First-principles data

| Compound | Space group | Case | Method | Remark | Result | measured |
|---|---|---|---|---|---|---|
| Pt4As7Sb | R3 | - | MACE-MPA-0 (machine-learned potential) | - | modulus of rigidity (Hill average) 63.28 GPa; Young's modulus (Voigt–Reuss–Hill average) 163.2 GPa; elastic stiffness constant C11 213.3 GPa; elastic stiffness constant C12 84.46 GPa; elastic stiffness constant C13 91.74 GPa; elastic stiffness constant C33 198.0 GPa | - |
| SiSn | Fm-3m | - | TPSS | doubtful: it includes the strain energy of another functional's geometry | structural energy difference relative to the P-3m1 form 70.49 meV per atom | - |
| KAsTe2 | P4/mbm | - | WC | - | computed energy band gap 0.00 eV | - |
| Na3N | P6/mmm | - | PBE+D3(BJ) | doubtful | density of electronic states g(E) within roughly 0.2 eV on either side of the Fermi level 0.089 states/eV per atom | - |
| Sc2Ti2O7 | C2/m | -0.75% [100] uniaxial strain | MACE-MPA-0 (machine-learned potential) | - | energy relative to the unstrained structure 0.459 meV per atom; tension-positive uniaxial stress -1.450 GPa | - |
| TaWS2Te2 | - | 2D form | DFT-PBEsol | - | formation energy per atom -0.55 eV per atom | - |
| Co3NiCu3Hg | P-6m2 | on the lattice of Co3NiCu3Zn | DFT-PBEsol | - | magnetic moment per atom 0.60 Bohr magnetons per atom | - |
| zinc blende SiGe | - | - | PW91 | - | structural energy difference relative to the Cm form -9.04 meV per atom | - |
| CdGa2SnO6 | P-6m2 | - | DFT-r2SCAN | - | atomic volume 12.8 Å3/atom | - |
| GeSi7 | R3m | - | DFT-PBEsol | - | average electron effective mass 0.26 m₀ | - |
| VSn3S8 | - | 2D form, +0.75% in-plane biaxial strain | SevenNet-0 (machine-learned potential) | - | energy relative to the unstrained structure 0.897 meV per atom; average in-plane stress (tensile positive) 0.489 N/m | - |
| Sr3Ni2Sn4O14 | C2 | - | PBE+U | - | atomic volume 15.0 Å3/atom | - |
| SrCaHfSnO6 | F-43m | - | DFT-PBEsol | - | ρ 6.465 g cm⁻³; ⟨dNN⟩ 2.197 Å; cell length a 8.119 Å; average of the 12 shortest interatomic distances from the Sr site 2.870 Å | - |
| Au2Bi | P63/mmc | 1.5 GPa | DFT-PBEsol | - | density of electronic states g(E) within roughly 0.2 eV on either side of the Fermi level 0.357 states/eV per atom | - |
| CdZnSe2 | P3m1 | - | DFT-r2SCAN | - | computed energy band gap 1.24 eV | CdZnSe2 (alloy, F-43m): band gap = 2.1 eV (experimental value quoted from Adachi's 2009 compilation) |
| InGaS2 | P-3m1 | - | DFT (LDA) | - | average electron effective mass 0.14 m₀ | - |
| NaLiNbS2 | P3m1 | - | PBE+D3(BJ) | - | formation energy per atom -0.97 eV per atom | - |
| GaScSi2O7 | C2 | - | DFT-PBEsol | - | average electron effective mass 0.60 m₀ | - |
| Ca2ZrSnO6 | P4/mmm | - | HSE06@PBE | - | computed direct band gap 4.675 eV | - |
| Sr3HfTiO7 | I4mm | biaxial ε∥ = -2.4%, (001) plane | DFT-r2SCAN | - | atomic volume 13.4 Å3/atom | - |
| orthorhombic zinc monoantimonide | - | - | DFT-PBE | doubtful: the gap is so narrow that the bands may be crossed or inverted | computed energy band gap 0.12 eV | band gap = 0.5 eV |
| MgZnBr4 | P2/m | - | rev-vdW-DF2 | - | cell length a 6.233 Å; unit-cell edge length b 3.797 Å; c-axis length 6.582 Å; ρ 4.363 g cm⁻³; ⟨dNN⟩ 2.649 Å; conventional unit cell angle β 90.10 deg | - |
| PtSTe | Cm | - | DFT-PBEsol | - | average of the 6 shortest interatomic distances from the Pt site 2.553 Å | - |
| thorium hexaboride | Pm-3m | biaxial ε∥ = +1.6%, (001) plane | optB86b-vdW | - | computed energy band gap 0.00 eV | unstrained ThB6 (CaB6 type, Pm-3m): band gap = 0 eV (a metal, no gap) |